DFT results

According to r²SCAN, Fr2CuCl5 (P4/mmm) has a frequency of the lowest Γ-point optical mode (negative values denote imaginary frequencies) of 38.70 cm^-1.
At the r²SCAN level, WGeSi (F222) shows an atomic volume of 14 Å3/atom.
At the TASK level, PbO (Imm2) (+1.6% biaxial strain in the (001) plane, other dimensions held) shows a theoretical minimum direct band gap of 2.789 eV. When unstrained PbO (P4/nmm) is measured, the smallest direct gap is 2.84 eV (300 K, optical absorption).
At the DD-PBE0+SOC level, silicon dioxide (Ibam) shows a theoretical VBM–CBM gap of 10.3 eV. In experiments on SiO2 (phase not stated), the band gap is 9.0 eV (300 K).
According to PET-OMat-S (machine-learned potential), AgCu2I4 (I-4) has a B0 of 16 GPa.
At the rVV10 level, Au2CS3 (P21/m) (remark: without LO-TO splitting) shows a highest-frequency Γ mode without LO–TO splitting of 894 cm^-1.
At the PBEsol level, CuPt-ordered In0.5Al0.5P shows a theoretical VBM–CBM gap of 1.3 eV. In the lab, In0.5Al0.5P (alloy, F-43m) shows a smallest direct gap of 2.61 eV (film, 6e+17 carriers per cm³, p-type cladding layer in laser structure, photoreflectance).
According to TPSS, Ba2TaNbO6 (Fm-3m) has a theoretical VBM–CBM gap of 0.0 eV.